Computed values

Compound  Symmetry  Case  Functional  Remark  Result  measured
ordered In0.25Ga0.75As0.25Sb0.75  Cm, no. 8  at p = 3 GPa  TASK  -  density of states within about 0.2 eV of the Fermi level 0.322 states/eV per atom  -
Ba2LaRuO6  R-3  -  LDA  not the ground state  volume 14.9 Å³/atom  Ba2LaRuO6 (P-1): volume = 15.59 Å³/atom (diffraction)
L21 MnFe2Ga  Fm-3m  -  OFR2  not the ground state  density of states within about 0.2 eV of the Fermi level 0.356 states/eV per atom; mean Fermi velocity 1.758 10⁵ m/s; spin polarisation near the Fermi level 73.89 %; largest spin moment on one atom 2.360 μB  -
ordered Al2Se1.5S1.5  P1, no. 1  -  PBE0  -  bulk modulus 32 GPa  -
Mo-Ni-Ga compound Mo2NiGa  F-43m, no. 216  -  HSE06  -  calculated band gap 0.00 eV  -
ZrN (zirconium nitride)  P63/mmc, no. 194  -  LDA  -  formation energy -2.16 eV/atom  ZrN (Fm-3m): formation enthalpy = -364.91 kJ/mol (298 K)
Y-Zn-In compound Y2ZnIn3  Cm, no. 8  -  r2SCAN  -  volume 23.9 Å³/atom  -
ordered Sc0.5In0.25Al0.25N  Pm, no. 6  -2% [010] uniaxial strain  r2SCAN  -  lattice constant a 5.291 Å; lattice constant b 3.363 Å; lattice constant c 6.033 Å; density 4.452 g/cm³; mean distance to the nearest neighbour 1.996 Å; shortest distance from N to its first shell of neighbours 1.886 Å  -